formula	symmetry	system	theory	remark	result	expt.
KLiAu2S2	Amm2	(010) surface, 8.8 Å film	DFT-PBEsol	doubtful: it includes the strain energy of another functional's geometry	surface energy 0.10 J/m2	-
GaAl4Sb5	R3m	-	PET-MAD-S 1.6+D3(BJ) (machine-learned potential)	-	shear modulus (Hill average) 26.68 GPa; Young's modulus (Hill average) 68.39 GPa; elastic constant C11 93.48 GPa; elastic constant C12 34.56 GPa; elastic constant C13 28.55 GPa; elastic constant C33 99.96 GPa	-
CoF6K2Na	F-43m	-	DFT-PBEsol	-	density 2.784 g/cm³; mean distance to the nearest neighbour 2.195 Å; lattice constant a 8.680 Å; mean distance from K to its 6 nearest neighbours 2.756 Å; mean distance from Na to its 6 nearest neighbours 3.080 Å	-
CoNiSi4	R-3m	-	DFT (LDA)	-	density of states within about 0.2 eV of the Fermi level 0.171 states/eV per atom	-
CoRuSi2	P2_1	-	DFT-PBE	-	density of states within about 0.2 eV of the Fermi level 0.466 states/eV per atom; spin polarisation near the Fermi level -16.11 %; largest spin moment on one atom 0.686 μB	-
Ti2NbCo8Al	Pmm2	neutral Nb-on-Ti antisite (next to 12 Co, 2 Nb and 2 Ti), 24-atom cell	DFT-PBEsol	doubtful	net spin moment of the cell 3.643 μB	-
alpha-cristobalite SiO2	P41212	(001) surface, 7.1 Å film	vdW-DF-cx	-	ionization energy 8.20 eV	SiO2 (amorphous): ionisation energy 9.4 eV
WC-type niobium nitride	-	(11-20) face, 8.8-Å-thick slab	PW91	doubtful: it includes the strain energy of another functional's geometry	surface energy 2.89 J/m2	-
Al2Ti	Cmmm	(100) face, 11.8-Å-thick slab	DFT-PBEsol	-	calculated band gap 0.00 eV	-
Sn2S3Se	Pmc21	-	PBE+D3(BJ)	-	formation energy -0.48 eV/atom	-
HfPb2S6Zr	Pmc2_1	-	DFT (r2SCAN)	doubtful: it includes the strain energy of another functional's geometry	energy of mixing from PbZrS3 and PbHfS3 in the Pnma structure 0.394 meV/atom	-
pyrite-type palladium diantimonide	-	-	PET-OMat-S (machine-learned potential)	-	volume 23.6 Å³/atom	volume 22.51 Å³/atom (diffraction)
B2 TiZn	Pm-3m	(110) surface, 10.9 Å film	revTPSS	doubtful: it includes the strain energy of another functional's geometry	surface energy 2.24 J/m2	-
GaGeMn	P4/nmm	titanium atom occupying a manganese lattice site (Ti(Mn)), doped with 25% titanium	vdW-DF-C09	-	density of states within about 0.4 eV of the Fermi level 0.474 states/eV per atom; spin polarisation near the Fermi level 14.04 %; net spin moment of the cell 6.645 μB; largest spin moment on one atom 2.341 μB	-
D019 Mg3Sn	-	(0001) face, 7.7-Å-thick slab	r²SCAN+SOC	doubtful: it includes the strain energy of another functional's geometry	surface energy 0.53 J/m2	-
AsBeLi	P4/nmm	(100) face, 7.5-Å-thick slab	HSE06@PBE	-	calculated band gap 1.96 eV	-
ordered In0.5Ga0.5Sb	P3m1	(11-20) face, 6.7-Å-thick slab	HSEsol	-	electron affinity 4.35 eV	-
HfSSe	P2/m	neutral missing hafnium atom (v(Hf)) (next to 2 S and 4 Se), supercell size: 24 atoms, reference: pure elements	DFT-PBE	doubtful: it includes the strain energy of another functional's geometry	formation energy 7.56 eV	-
IrPt6Rh	P-6m2	neutral missing platinum atom (v(Pt)) (site 1 of 2), calculated in a cell of 24 atoms	DFT-PBEsol	-	density of states within about 0.4 eV of the Fermi level 1.576 states/eV per atom	-
rhombohedral Sb	R-3m	(0001) surface, 18.4 Å film	DFT (LDA)	doubtful: the k-mesh, or the interpolation on it, may be too coarse	density of states within about 0.2 eV of the Fermi level 0.116 states/eV per atom	-
Bi2InS2SbTe4	Pm	isolated sheet, 2 monolayers	HSE06@PBE	doubtful	electron affinity 4.22 eV	-
BiSbSeTe2	R3m	isolated sheet, 2 monolayers	HSE06@PBE	doubtful	ionization energy 4.93 eV	-
Ge2SiN4	Pm	C substituting for N (site 1 of 8), 1 in 16	MACE-MPA-0 (machine-learned potential)	-	substitution energy 2.47 eV	-
ordered GaP0.25As0.75	R3m	(11-20) face, 10.1-Å-thick slab	DFT-PBE	-	electron affinity 4.12 eV	-
β-cobalt	-	(001) face, 8.7-Å-thick slab	revPBE	-	calculated band gap 0.00 eV	bulk Co (A1, Fm-3m): band gap 0 eV (metallic, no gap)
Br3Cl3CsKPt	R3m	(11-20) face, 11.2-Å-thick slab	HSEsol	-	electron affinity 4.74 eV	-
GaIn2Sb3	P3m1	-	DFT-PBEsol	doubtful	density of states within about 0.4 eV of the Fermi level 0.059 states/eV per atom	-
zinc-blende gallium nitride	-	(110) face, 8.0-Å-thick slab	r²SCAN+SOC	doubtful: it includes the strain energy of another functional's geometry	surface energy 2.03 J/m2	-
Mo2SSe2Te	P2_1/m	isolated sheet, 1-layer slab	HSE06@PBE	-	calculated band gap 1.87 eV	-
3R-copper aluminum oxide	-	gold atom occupying an aluminum lattice site (Au(Al)), sublattice concentration 1/7	DFT (r2SCAN)	-	net spin moment of the cell 2 μB; largest spin moment on one atom 0.799 μB	-
PtSiV	F-43m	(110) face, 6.1-Å-thick slab	DFT-PBEsol	-	density of states within about 0.2 eV of the Fermi level 0.835 states/eV per atom; spin polarisation near the Fermi level 4.18 %; largest spin moment on one atom 1.244 μB	-
ordered Cd0.5Mg0.5O	R-3m	(10-10) face, 5.4-Å-thick slab	DFT-PBE	-	electron affinity 3.84 eV	-